Relaxed structures from a DFT study of vanadium (V, which isn't a vacancy) on As's site in As2Se3 (P21/c)

They can include metastable forms and reference structures, such as a clean host or a free molecule. Learned potentials proposed many of the starting structures, and made any amorphous part.

A periodic cell (23 As, 36 Se and 1 V atoms, atomic moments summing to 1.8 μB), relaxed in r2SCAN+rVV10 with forces of up to 0.15 eV/Å left:
60
Lattice="0 9.9959 0 0.1042 0 12.0943 12.9675 0 0.0064" pbc="T T T"
As 3.734 6.784 0.177
As 8.097 6.767 0.179
As 12.405 6.806 0.175
Se 4.411 8.833 1.207
Se 8.733 8.847 1.179
Se 0.056 8.878 1.197
Se 1.964 2.049 1.48
Se 6.291 1.987 1.474
Se 10.679 2.021 1.535
Se 6.567 5.935 1.892
Se 2.186 5.997 1.893
Se 10.905 5.967 1.912
As 1.611 8.126 2.886
As 5.974 8.053 2.883
As 10.293 8.09 2.879
As 4.87 3.03 3.196
As 9.191 3.018 3.188
As 0.601 3.077 3.213
Se 8.549 0.895 4.168
Se 0.046 0.96 4.234
Se 4.293 0.934 4.256
Se 8.91 7.039 4.606
Se 0.222 7.093 4.613
Se 4.564 7.053 4.609
Se 6.449 3.834 4.85
Se 2.234 3.877 4.827
Se 10.688 3.768 4.918
As 11.41 1.717 5.938
As 7.086 1.773 5.891
As 2.777 1.851 5.957
As 5.979 8.244 6.219
As 10.317 8.243 6.21
As 1.614 8.303 6.232
Se 2.266 6.24 7.259
Se 6.649 6.194 7.263
Se 10.963 6.195 7.264
Se 8.559 2.996 7.476
Se 12.681 2.996 7.533
Se 4.208 3.035 7.572
Se 4.483 9.099 7.941
Se 8.772 9.097 7.91
Se 0.105 9.132 7.973
As 3.845 6.988 8.931
As 8.213 6.977 8.939
As 12.494 6.998 8.961
As 7.254 1.956 9.229
As 2.767 2.037 9.263
V 11.308 2.105 9.367
Se 6.665 4.025 10.291
Se 2.17 4.127 10.31
Se 10.918 4.27 10.414
Se 9.184 1.244 10.627
Se 2.464 8.024 10.656
Se 6.798 7.972 10.662
Se 11.089 8.018 10.672
Se 12.932 1.235 10.841
Se 4.334 1.21 10.91
As 5.045 3.233 11.96
As 0.627 3.265 11.987
As 9.434 3.264 12.002

A periodic cell (23 As, 36 Se and 1 V atoms, atomic moments summing to 3.2 μB), relaxed in r2SCAN+rVV10 with forces of up to 0.15 eV/Å left:
60
Lattice="0 9.9959 0 0.1042 0 12.0943 12.9675 0 0.0064" pbc="T T T"
As 3.744 6.744 0.132
As 8.11 6.811 0.145
As 12.394 6.756 0.119
Se 0.081 8.829 1.113
Se 4.392 8.789 1.196
Se 8.767 8.846 1.204
Se 1.825 1.965 1.355
Se 6.333 2 1.499
Se 10.67 2.053 1.483
Se 2.187 5.937 1.824
Se 6.59 5.931 1.848
Se 10.878 5.942 1.858
As 1.622 8.06 2.829
As 5.979 8.027 2.858
As 10.347 8.067 2.866
As 0.526 2.936 3.178
As 4.965 2.997 3.263
As 9.313 3.022 3.265
Se 12.993 0.807 4.193
Se 8.655 0.895 4.209
Se 4.371 0.882 4.251
Se 0.249 6.982 4.547
Se 4.618 6.984 4.599
Se 8.951 7.021 4.588
Se 2.17 3.777 4.782
Se 6.545 3.803 4.919
Se 10.853 3.727 4.994
As 2.775 1.753 5.894
As 11.501 1.635 6.005
As 7.21 1.735 5.95
As 1.664 8.167 6.162
As 6.012 8.225 6.188
As 10.397 8.205 6.168
Se 2.309 6.115 7.219
Se 6.764 6.226 7.268
Se 10.954 6.162 7.278
Se 4.19 2.965 7.505
Se 8.604 3.05 7.629
Se 12.767 2.784 7.67
Se 0.184 9.045 7.89
Se 4.47 9.033 7.891
Se 8.896 9.183 7.863
As 3.865 6.918 8.888
As 12.527 6.949 8.937
As 8.305 7.079 8.939
V 10.675 2.058 9.115
As 2.83 1.928 9.245
As 7.068 2.063 9.289
Se 2.172 4.017 10.257
Se 6.493 4.144 10.322
Se 10.701 4.305 10.331
Se 12.756 1.267 10.503
Se 2.477 7.965 10.599
Se 6.826 8.039 10.628
Se 11.137 8.04 10.619
Se 4.436 1.171 10.908
Se 8.822 1.325 10.851
As 0.493 3.17 11.824
As 4.981 3.21 12.026
As 9.346 3.41 12.037

A periodic cell (23 As, 36 Se and 1 V atoms, atomic moments summing to 1.8 μB), relaxed in r2SCAN+rVV10 with forces of up to 0.14 eV/Å left:
60
Lattice="0 9.9959 0 0.1042 0 12.0943 12.9675 0 0.0064" pbc="T T T"
As 3.722 6.746 0.154
As 8.089 6.765 0.157
As 12.394 6.784 0.156
Se 4.384 8.799 1.189
Se 8.722 8.835 1.173
Se 0.065 8.858 1.163
Se 1.917 2.028 1.437
Se 6.297 1.958 1.451
Se 10.669 2.033 1.513
Se 2.18 5.929 1.859
Se 6.559 5.905 1.857
Se 10.887 5.926 1.881
As 1.609 8.06 2.848
As 10.295 8.055 2.846
As 5.955 8.015 2.855
As 0.585 3.039 3.197
As 4.905 2.982 3.203
As 9.192 3.014 3.19
Se 8.582 0.875 4.158
Se 12.986 0.915 4.198
Se 4.326 0.884 4.251
Se 0.219 7.023 4.573
Se 4.571 6.989 4.586
Se 8.91 7.015 4.575
Se 2.236 3.834 4.799
Se 6.47 3.794 4.872
Se 10.706 3.76 4.907
As 7.144 1.731 5.898
As 11.422 1.7 5.913
As 2.761 1.795 5.914
As 1.624 8.233 6.181
As 5.978 8.205 6.184
As 10.328 8.216 6.17
Se 2.263 6.18 7.236
Se 10.955 6.178 7.248
Se 6.674 6.179 7.255
Se 12.687 2.944 7.529
Se 8.601 2.975 7.528
Se 4.171 2.971 7.551
Se 4.467 9.034 7.904
Se 0.125 9.071 7.923
Se 8.797 9.087 7.879
As 3.837 6.932 8.91
As 8.227 6.982 8.933
As 12.502 6.957 8.944
As 7.205 1.949 9.238
As 2.731 1.976 9.251
V 11.149 2.063 9.265
Se 6.606 4.024 10.276
Se 2.124 4.075 10.261
Se 10.864 4.255 10.364
Se 2.455 7.978 10.627
Se 6.794 7.98 10.641
Se 11.098 8.003 10.643
Se 9.078 1.251 10.698
Se 12.789 1.205 10.795
Se 4.325 1.171 10.892
As 0.561 3.201 11.918
As 5.013 3.197 11.956
As 9.407 3.302 11.997

A periodic cell (23 As, 36 Se and 1 V atoms, atomic moments summing to 1.8 μB), relaxed in r2SCAN+rVV10 with forces of up to 0.15 eV/Å left:
60
Lattice="0 9.9959 0 0.1042 0 12.0943 12.9675 0 0.0064" pbc="T T T"
As 3.72 6.744 0.159
As 8.079 6.758 0.153
As 12.377 6.777 0.157
Se 0.051 8.838 1.187
Se 4.377 8.795 1.196
Se 8.71 8.836 1.157
Se 1.99 2.011 1.478
Se 6.287 1.957 1.457
Se 10.659 1.99 1.511
Se 2.175 5.937 1.871
Se 6.557 5.917 1.869
Se 10.861 5.946 1.884
As 5.948 8.028 2.868
As 1.595 8.062 2.873
As 10.271 8.072 2.855
As 0.608 3.035 3.201
As 4.842 3.001 3.163
As 9.171 2.998 3.157
Se 8.527 0.876 4.137
Se 4.288 0.894 4.216
Se 12.992 0.918 4.214
Se 0.199 7.029 4.593
Se 4.548 7.011 4.59
Se 8.884 7.015 4.579
Se 2.233 3.827 4.824
Se 6.414 3.81 4.82
Se 10.685 3.748 4.873
As 7.049 1.747 5.851
As 11.371 1.685 5.896
As 2.78 1.789 5.933
As 1.596 8.242 6.208
As 5.96 8.207 6.201
As 10.293 8.205 6.191
Se 2.253 6.187 7.246
Se 6.63 6.16 7.247
Se 10.928 6.159 7.253
Se 8.516 2.98 7.418
Se 12.676 2.933 7.486
Se 4.221 2.976 7.54
Se 0.093 9.09 7.94
Se 4.452 9.057 7.918
Se 8.742 9.073 7.878
As 3.829 6.944 8.916
As 8.186 6.962 8.923
As 12.476 6.966 8.937
As 7.255 1.928 9.183
As 2.788 1.987 9.246
V 11.353 2.184 9.417
Se 6.681 3.989 10.266
Se 2.212 4.087 10.286
Se 10.846 4.31 10.446
Se 9.237 1.199 10.531
Se 2.444 7.978 10.639
Se 6.77 7.963 10.642
Se 11.091 8.012 10.651
Se 4.355 1.163 10.892
Se 12.961 1.218 10.854
As 5.053 3.195 11.93
As 0.676 3.241 11.982
As 9.382 3.176 11.977

A periodic cell (48 As and 72 Se atoms), relaxed in r2SCAN+rVV10:
120
Lattice="0.1042 9.9959 12.0943 -0.1042 9.9959 -12.0943 -12.9675 9.9959 -0.0064" pbc="T T T"
Se -2.505 12.018 -10.621
Se -6.476 15.895 -10.255
As -11.386 18.017 -9.255
As -3.918 13.022 -8.895
Se -4.512 10.903 -7.902
Se -0.185 10.903 -7.894
Se -12.782 17.011 -7.518
Se -8.457 17.008 -7.521
Se -6.656 13.798 -7.234
Se -2.342 13.802 -7.228
As -6.019 11.748 -6.174
As -1.696 11.751 -6.173
As -10.329 21.743 -6.172
As -2.752 8.246 -5.92
As -11.381 18.244 -5.927
As -7.049 18.243 -5.934
Se -2.099 6.202 -4.862
Se -10.728 16.195 -4.872
Se -6.401 16.194 -4.873
Se -2.099 16.202 -4.866
Se -8.928 12.994 -4.579
Se -4.616 12.982 -4.582
Se -0.3 12.984 -4.578
Se -8.937 22.983 -4.58
Se -4.265 9.086 -4.198
Se -12.89 19.092 -4.205
Se -8.55 19.093 -4.204
Se -4.237 19.102 -4.21
As -4.86 6.97 -3.205
As -0.513 6.978 -3.206
As -9.144 16.975 -3.213
As -4.826 16.986 -3.21
As -0.528 17.004 -3.203
As -10.347 21.977 -2.853
As -10.332 11.988 -2.846
As -6.016 11.976 -2.847
As -1.702 11.977 -2.847
As -6.015 21.972 -2.846
Se -10.943 24.092 -1.857
Se -2.281 4.106 -1.844
Se -10.92 14.104 -1.846
Se -6.598 14.091 -1.844
Se -2.293 14.093 -1.846
Se -6.263 7.978 -1.476
Se -1.922 7.98 -1.478
Se -10.55 17.98 -1.483
Se -6.235 17.986 -1.477
Se -1.937 18.002 -1.47
Se -0.106 1.213 -1.178
Se -8.752 11.198 -1.187
Se -4.435 11.188 -1.186
Se -0.118 11.196 -1.187
Se -8.772 21.195 -1.187
Se -4.433 21.202 -1.182
As -3.792 3.258 -0.122
As -8.107 13.242 -0.118
As -3.794 13.233 -0.118
As -12.43 13.255 -0.122
As -12.449 23.24 -0.13
As -8.128 23.244 -0.128
As -4.863 6.742 0.114
As -0.522 6.75 0.115
As -9.155 16.745 0.113
As -4.84 16.752 0.12
As -0.536 16.759 0.119
As -9.191 26.745 0.113
Se -8.544 8.8 1.176
Se -4.216 8.792 1.168
Se -12.84 18.796 1.163
Se -8.515 18.792 1.176
Se -4.211 18.8 1.189
Se -12.868 28.799 1.183
Se -11.043 12.011 1.472
Se -6.715 11.994 1.471
Se -2.393 11.996 1.472
Se -11.047 22.01 1.461
Se -6.728 22.012 1.466
Se -2.03 5.904 1.84
Se -10.669 15.897 1.835
Se -6.35 15.89 1.841
Se -2.04 15.902 1.844
Se -10.699 25.898 1.838
As -6.958 8.017 2.833
As -2.631 8.021 2.829
As -11.266 18.014 2.828
As -6.946 18.003 2.846
As -2.633 18.011 2.853
As -12.451 13.02 3.198
As -8.115 13.008 3.203
As -3.795 13.007 3.205
As -12.445 23.012 3.199
As -8.135 23.014 3.198
Se -8.714 10.895 4.202
Se -4.379 10.891 4.207
Se -0.061 10.899 4.205
Se -8.725 20.898 4.196
Se -4.025 7.012 4.566
Se -12.68 17.01 4.556
Se -8.367 17 4.568
Se -4.037 17.002 4.582
Se -10.87 13.793 4.862
Se -6.535 13.79 4.865
Se -2.214 13.794 4.865
Se -10.864 23.801 4.859
As -5.894 11.743 5.928
As -1.567 11.75 5.932
As -10.226 21.754 5.925
As -2.627 8.251 6.157
As -11.294 18.249 6.154
As -6.976 18.238 6.164
Se -10.673 16.203 7.228
Se -6.34 16.192 7.229
Se -4.504 12.986 7.521
Se -0.176 12.996 7.524
Se -12.806 19.111 7.877
Se -8.488 19.093 7.883
As -9.086 16.981 8.886
As -1.581 11.987 9.254
Se -6.513 14.091 10.241
Se -10.482 17.996 10.618

A periodic cell (47 As, 72 Se and 1 V atoms, charge +2), relaxed in r2SCAN+rVV10:
120
Lattice="0.1042 9.9959 12.0943 -0.1042 9.9959 -12.0943 -12.9675 9.9959 -0.0064" pbc="T T T"
Se -2.507 12.062 -10.641
Se -6.432 15.904 -10.259
As -11.337 17.994 -9.227
As -3.971 13.07 -8.973
Se -4.543 10.908 -8.019
Se -0.232 10.901 -7.908
Se -12.754 16.973 -7.516
Se -8.422 16.974 -7.51
Se -6.628 13.803 -7.22
Se -2.458 13.777 -7.198
As -1.957 11.596 -6.354
As -6.007 11.7 -6.259
As -10.364 21.746 -6.175
As -2.677 8.18 -5.936
As -11.363 18.205 -5.912
As -7.029 18.206 -5.911
Se -10.716 16.161 -4.853
Se -2.074 6.15 -4.847
Se -6.369 16.165 -4.848
Se -2.008 16.163 -4.834
Se -8.861 12.94 -4.553
Se -4.526 12.917 -4.603
Se -0.697 12.653 -4.471
Se -8.986 22.953 -4.542
Se -4.235 9.082 -4.254
Se -12.89 19.05 -4.202
Se -8.543 19.06 -4.195
Se -4.197 19.064 -4.193
As -0.484 6.938 -3.19
As -4.814 6.985 -3.197
As -9.142 16.953 -3.191
As -4.806 16.965 -3.184
As -0.446 17.017 -3.181
As -5.966 11.922 -2.905
As -10.309 11.948 -2.835
As -6.019 21.946 -2.841
As -10.375 21.955 -2.817
V -2.033 12.3 -2.612
Se -2.266 4.089 -1.875
Se -6.455 13.99 -1.837
Se -10.866 14.073 -1.842
Se -11.015 24.071 -1.823
Se -2.329 14.316 -1.618
Se -6.213 8.019 -1.475
Se -1.901 7.956 -1.476
Se -3.949 11.124 -1.545
Se -10.55 17.978 -1.477
Se -6.216 17.964 -1.464
Se -1.866 18.034 -1.469
Se -0.423 11.334 -1.263
Se -0.096 1.205 -1.156
Se -8.724 11.151 -1.177
Se -8.806 21.191 -1.155
Se -4.445 21.192 -1.17
As -3.796 3.275 -0.168
As -8.075 13.197 -0.139
As -12.424 13.266 -0.136
As -8.115 23.26 -0.14
As -3.78 13.041 -0.017
As -12.442 23.265 -0.047
As -4.821 6.775 0.118
As -0.493 6.768 0.133
As -9.161 16.747 0.125
As -4.812 16.752 0.135
As -0.459 16.814 0.131
As -9.14 26.753 0.127
Se -12.833 18.841 1.145
Se -8.506 8.799 1.206
Se -4.191 8.828 1.174
Se -8.483 18.791 1.171
Se -4.156 18.793 1.184
Se -12.791 28.833 1.211
Se -6.706 11.973 1.488
Se -11.054 12.053 1.504
Se -11.041 22.023 1.468
Se -6.719 22.015 1.453
Se -2.356 11.963 1.563
Se -6.325 15.888 1.846
Se -1.978 15.904 1.829
Se -10.668 25.885 1.831
Se -2.011 5.939 1.858
Se -10.685 15.935 1.85
As -2.602 8.055 2.846
As -6.93 17.998 2.849
As -2.584 18.001 2.848
As -11.254 18.061 2.829
As -6.924 8.007 2.861
As -12.485 13.045 3.217
As -8.111 13.017 3.218
As -8.101 23.031 3.191
As -3.818 13.018 3.281
As -12.439 23.013 3.252
Se -8.734 10.903 4.216
Se -4.394 10.881 4.23
Se -0.057 10.887 4.217
Se -8.647 20.901 4.199
Se -3.986 7.002 4.572
Se -12.65 17.029 4.554
Se -8.343 16.985 4.566
Se -3.987 16.971 4.564
Se -10.917 13.805 4.896
Se -6.534 13.781 4.882
Se -2.221 13.785 4.904
Se -10.831 23.772 4.885
As -5.909 11.723 5.95
As -10.166 21.716 5.93
As -1.564 11.723 5.95
As -2.584 8.202 6.185
As -11.238 18.233 6.159
As -6.938 18.21 6.158
Se -10.604 16.182 7.227
Se -6.271 16.176 7.229
Se -4.504 12.954 7.531
Se -0.158 12.955 7.529
Se -12.74 19.112 7.877
Se -8.437 19.076 7.879
As -9.03 16.97 8.894
As -1.568 11.953 9.26
Se -6.514 14.08 10.223
Se -10.422 17.997 10.621

A periodic cell (47 As, 72 Se and 1 V atoms, atomic moments summing to 1.8 μB), relaxed in r2SCAN+rVV10:
120
Lattice="0.1042 9.9959 12.0943 -0.1042 9.9959 -12.0943 -12.9675 9.9959 -0.0064" pbc="T T T"
Se -2.464 12.011 -10.66
Se -6.444 15.902 -10.259
As -11.367 18.013 -9.261
As -3.892 13.008 -8.95
Se -4.513 10.877 -7.988
Se -0.086 10.884 -7.934
Se -12.768 16.997 -7.53
Se -8.433 16.996 -7.527
Se -2.347 13.73 -7.239
Se -6.609 13.795 -7.248
As -5.952 11.726 -6.234
As -1.674 11.661 -6.223
As -10.31 21.77 -6.205
As -2.692 8.206 -5.946
As -11.382 18.237 -5.931
As -7.032 18.221 -5.928
Se -2.078 6.162 -4.869
Se -10.726 16.188 -4.884
Se -6.375 16.176 -4.871
Se -2.074 16.182 -4.885
Se -0.433 12.915 -4.59
Se -8.86 12.963 -4.594
Se -4.482 12.963 -4.633
Se -8.926 22.976 -4.578
Se -4.226 9.08 -4.239
Se -12.898 19.069 -4.193
Se -8.548 19.072 -4.211
Se -4.231 19.092 -4.219
As -0.501 6.945 -3.202
As -4.82 6.975 -3.203
As -9.15 16.96 -3.214
As -4.798 16.975 -3.21
As -0.516 16.974 -3.203
As -10.27 11.958 -2.872
As -5.848 11.954 -2.896
As -10.357 21.976 -2.872
As -6 21.962 -2.867
V -1.864 12.053 -2.781
Se -2.246 4.08 -1.872
Se -6.443 14.03 -1.858
Se -10.848 14.075 -1.873
Se -10.964 24.066 -1.84
Se -2.188 14.24 -1.716
Se -1.916 7.936 -1.477
Se -6.226 7.993 -1.483
Se -10.552 17.968 -1.487
Se -6.217 17.967 -1.483
Se -1.89 18.043 -1.485
Se -3.963 11.254 -1.442
Se -0.221 11.182 -1.3
Se -0.07 1.194 -1.192
Se -8.686 11.164 -1.22
Se -8.779 21.181 -1.21
Se -4.426 21.181 -1.202
As -3.765 3.239 -0.158
As -12.379 13.243 -0.16
As -8.021 13.199 -0.164
As -8.123 23.228 -0.155
As -3.66 13.287 -0.1
As -12.485 23.177 -0.149
As -0.507 6.74 0.132
As -4.832 6.756 0.113
As -9.151 16.743 0.111
As -4.809 16.751 0.117
As -0.511 16.763 0.099
As -9.163 26.733 0.119
Se -4.181 8.815 1.146
Se -12.82 18.804 1.141
Se -8.514 8.792 1.17
Se -8.498 18.794 1.159
Se -4.172 18.803 1.169
Se -12.831 28.802 1.167
Se -10.987 12.015 1.436
Se -6.656 11.962 1.45
Se -11.018 21.986 1.448
Se -6.713 21.998 1.436
Se -2.306 12.001 1.502
Se -10.668 15.911 1.833
Se -6.33 15.896 1.829
Se -2.011 15.906 1.832
Se -10.685 25.89 1.832
Se -2.028 5.917 1.853
As -6.936 8.017 2.837
As -2.616 8.043 2.832
As -11.264 18.029 2.828
As -6.931 18.008 2.83
As -2.597 18.018 2.834
As -12.388 13.013 3.174
As -8.069 12.993 3.169
As -3.747 13.003 3.199
As -12.398 23 3.178
As -8.091 23.008 3.181
Se -8.673 10.888 4.191
Se -4.344 10.888 4.199
Se -0.021 10.894 4.204
Se -8.654 20.889 4.191
Se -4.01 7.015 4.558
Se -12.665 17.005 4.551
Se -8.335 16.993 4.556
Se -3.999 16.989 4.558
Se -10.789 13.817 4.805
Se -6.505 13.789 4.838
Se -10.82 23.783 4.848
Se -2.196 13.791 4.876
As -5.869 11.742 5.907
As -1.536 11.739 5.917
As -10.172 21.738 5.906
As -2.611 8.242 6.16
As -11.262 18.218 6.156
As -6.942 18.223 6.155
Se -10.624 16.165 7.214
Se -6.275 16.181 7.213
Se -4.48 12.974 7.509
Se -0.136 12.97 7.512
Se -12.77 19.079 7.872
Se -8.454 19.062 7.877
As -9.051 16.948 8.881
As -1.542 11.958 9.234
Se -6.492 14.08 10.228
Se -10.443 17.975 10.608

A periodic cell (47 As, 72 Se and 1 V atoms, charge -2, atomic moments summing to 1.8 μB), relaxed in r2SCAN+rVV10:
120
Lattice="0.1042 9.9959 12.0943 -0.1042 9.9959 -12.0943 -12.9675 9.9959 -0.0064" pbc="T T T"
Se -2.492 12.051 -10.614
Se -6.481 15.934 -10.269
As -11.419 18.07 -9.242
As -3.934 13.044 -8.908
Se -4.584 10.914 -7.957
Se -0.172 10.918 -7.837
Se -12.78 17.027 -7.496
Se -8.423 17.045 -7.509
Se -6.678 13.848 -7.239
Se -2.405 13.778 -7.2
As -6.055 11.774 -6.225
As -1.778 11.714 -6.118
As -10.339 21.806 -6.141
As -2.749 8.216 -5.926
As -11.387 18.267 -5.902
As -7.001 18.263 -5.915
Se -2.09 6.175 -4.859
Se -10.683 16.223 -4.861
Se -2.248 16.217 -4.88
Se -6.33 16.232 -4.847
Se -4.595 12.987 -4.642
Se -0.457 12.801 -4.478
Se -8.872 13.027 -4.541
Se -8.956 23.027 -4.542
Se -4.294 9.066 -4.248
Se -12.912 19.083 -4.186
Se -8.529 19.118 -4.2
Se -4.216 19.188 -4.235
As -4.889 6.975 -3.203
As -0.503 6.957 -3.203
As -9.113 17.007 -3.194
As -4.739 17.069 -3.196
As -0.718 16.745 -3.111
As -5.881 11.945 -2.887
As -10.292 12.021 -2.831
As -10.411 22.026 -2.817
As -6.014 22.001 -2.832
V -1.887 12.491 -2.414
Se -2.253 4.119 -1.822
Se -6.376 14.008 -1.775
Se -10.859 14.129 -1.802
Se -1.934 14.834 -1.823
Se -10.893 24.139 -1.785
Se -3.87 11.139 -1.622
Se -6.282 8.009 -1.489
Se -1.901 7.967 -1.479
Se -10.532 18 -1.471
Se -6.192 18.03 -1.461
Se -1.913 18.153 -1.467
Se -0.063 1.231 -1.157
Se -8.718 11.204 -1.182
Se -0.121 11.265 -1.182
Se -8.807 21.201 -1.175
Se -4.434 21.216 -1.172
As -3.286 12.981 -0.187
As -3.783 3.271 -0.121
As -7.995 13.224 -0.124
As -12.392 13.275 -0.097
As -12.424 23.213 -0.069
As -8.167 23.249 -0.127
As -4.871 6.794 0.105
As -0.509 6.763 0.133
As -9.135 16.767 0.131
As -4.758 16.81 0.127
As -0.587 16.834 0.118
As -9.217 26.797 0.115
Se -4.211 8.861 1.112
Se -12.778 18.816 1.134
Se -8.54 8.841 1.184
Se -8.49 18.811 1.192
Se -4.205 18.861 1.238
Se -12.904 28.881 1.232
Se -11.025 12.043 1.513
Se -6.666 11.978 1.504
Se -10.954 22.018 1.536
Se -6.755 22.026 1.473
Se -2.211 11.766 1.631
Se -2.06 5.958 1.832
Se -10.659 15.905 1.836
Se -6.306 15.908 1.816
Se -2.082 15.95 1.843
Se -10.727 25.953 1.836
As -6.944 8.054 2.834
As -2.644 8.09 2.81
As -11.283 18.007 2.857
As -6.933 17.993 2.858
As -2.624 18.047 2.886
As -3.69 12.902 3.175
As -8.088 13.004 3.204
As -12.385 23.037 3.214
As -8.16 23.045 3.193
As -12.444 13.029 3.252
Se -8.707 10.917 4.246
Se -8.709 20.937 4.236
Se -4.359 10.861 4.294
Se -12.885 20.933 4.291
Se -4.019 7.079 4.532
Se -12.732 17.02 4.538
Se -8.371 16.987 4.564
Se -4.039 16.989 4.586
Se -6.498 13.806 4.846
Se -10.844 13.846 4.871
Se -2.191 13.781 4.866
Se -10.828 23.864 4.892
As -5.894 11.773 5.951
As -1.469 11.768 5.982
As -10.215 21.813 5.962
As -2.544 8.33 6.154
As -6.995 18.224 6.168
As -11.41 18.337 6.178
Se -10.75 16.248 7.231
Se -6.351 16.177 7.23
Se -4.501 13.018 7.544
Se -0.134 13.091 7.564
Se -0.005 9.214 7.719
Se -8.505 19.089 7.873
As -9.169 16.979 8.87
As -1.514 12.014 9.26
Se -6.518 14.11 10.269
Se -10.525 18.022 10.618

A periodic cell (47 As, 72 Se and 1 V atoms, charge -1, atomic moments summing to 2.5 μB), relaxed in r2SCAN+rVV10:
120
Lattice="0.1042 9.9959 12.0943 -0.1042 9.9959 -12.0943 -12.9675 9.9959 -0.0064" pbc="T T T"
Se -2.428 12.023 -10.656
Se -6.443 15.905 -10.257
As -11.373 18.021 -9.258
As -3.838 13.026 -8.928
Se -4.443 10.891 -7.953
Se -13.013 20.881 -7.966
Se -12.774 17.007 -7.526
Se -8.425 16.99 -7.52
Se -6.536 13.783 -7.217
Se -2.278 13.76 -7.248
As -5.845 11.73 -6.179
As -1.554 11.73 -6.164
As -10.316 21.765 -6.196
As -2.686 8.232 -5.935
As -7.025 18.223 -5.924
As -11.389 18.253 -5.926
Se -2.064 6.185 -4.865
Se -10.72 16.2 -4.884
Se -6.356 16.185 -4.857
Se -2.078 16.196 -4.87
Se -0.262 12.911 -4.59
Se -8.841 12.974 -4.6
Se -8.939 22.957 -4.567
Se -4.387 12.984 -4.537
Se -4.213 9.096 -4.219
Se -12.882 19.092 -4.179
Se -8.541 19.079 -4.21
Se -4.231 19.114 -4.219
As -4.812 6.979 -3.198
As -0.492 6.964 -3.194
As -9.143 16.967 -3.212
As -4.779 16.996 -3.197
As -0.522 16.987 -3.189
As -10.247 11.974 -2.878
V -2.032 12.09 -2.936
As -5.995 21.974 -2.852
As -5.839 11.979 -2.848
As -10.399 21.973 -2.847
Se -2.226 4.097 -1.862
Se -10.82 14.09 -1.877
Se -6.462 14.064 -1.832
Se -10.946 24.082 -1.849
Se -2.271 14.304 -1.747
Se -6.225 7.988 -1.479
Se -1.914 7.956 -1.477
Se -10.539 17.983 -1.483
Se -6.208 17.984 -1.473
Se -1.89 18.078 -1.479
Se -4.02 11.275 -1.363
Se -0.307 11.198 -1.283
Se -0.045 1.21 -1.196
Se -8.665 11.173 -1.226
Se -8.776 21.181 -1.198
Se -4.403 21.194 -1.198
As -12.346 13.255 -0.161
As -12.555 23.155 -0.206
As -3.74 3.245 -0.145
As -8.018 13.204 -0.145
As -3.661 13.341 -0.098
As -8.13 23.219 -0.137
As -4.825 6.762 0.121
As -0.499 6.774 0.133
As -9.142 16.753 0.117
As -4.8 16.768 0.129
As -0.528 16.761 0.093
As -9.176 26.724 0.123
Se -12.797 18.84 1.132
Se -8.518 8.785 1.171
Se -4.182 8.825 1.151
Se -8.492 18.801 1.172
Se -4.174 18.822 1.188
Se -12.837 28.8 1.167
Se -10.949 12.015 1.412
Se -6.638 11.958 1.448
Se -11.044 21.997 1.428
Se -6.688 22 1.447
Se -2.289 12.016 1.491
Se -10.662 15.918 1.834
Se -6.319 15.902 1.84
Se -2.027 15.919 1.833
Se -10.707 25.893 1.83
Se -2.014 5.939 1.856
As -6.939 8.02 2.84
As -2.614 8.062 2.834
As -11.269 18.038 2.829
As -6.927 18.011 2.842
As -2.588 18.036 2.843
As -12.345 13.008 3.164
As -8.06 12.977 3.175
As -3.731 13.006 3.189
As -12.39 23.008 3.16
As -8.033 23 3.215
Se -8.653 10.877 4.198
Se -4.328 10.898 4.209
Se -0.01 10.909 4.206
Se -8.61 20.886 4.219
Se -12.672 17.013 4.55
Se -4.003 7.032 4.561
Se -8.33 16.994 4.568
Se -3.989 17.01 4.569
Se -10.737 13.812 4.786
Se -6.506 13.793 4.845
Se -10.799 23.786 4.834
Se -2.192 13.802 4.881
As -5.864 11.75 5.911
As -1.52 11.756 5.92
As -10.155 21.748 5.904
As -2.607 8.255 6.166
As -11.266 18.221 6.156
As -6.943 18.228 6.168
Se -10.652 16.165 7.22
Se -6.269 16.186 7.222
Se -4.481 12.988 7.518
Se -0.117 12.992 7.512
Se -12.771 19.089 7.873
Se -8.463 19.054 7.887
As -9.071 16.934 8.883
As -1.52 11.979 9.234
Se -6.489 14.085 10.251
Se -10.45 17.973 10.612
